{"compound": "Sb₂CuSn", "space_group": "No. 225", "method": "DFT-PBEsol", "E_form [eV atom⁻¹]": 0.32}
{"compound": "ordered Si₀.₅Sn₀.₅", "space_group": "No. 6", "method": "PET-OMAD-S (machine-learned potential)", "E_form [eV atom⁻¹]": 0.15}
{"compound": "Al₃Cu₃AgPt₅", "space_group": "No. 10", "method": "DFT-PBEsol", "E_form [eV atom⁻¹]": -0.61}
{"compound": "β-indium monoselenide", "measured": "InSe (R3m): formation enthalpy = -118 kJ/mol, or -0.611 eV per atom (at 298 K)", "method": "PBEsol+D3(BJ)", "E_form [eV atom⁻¹]": -0.43}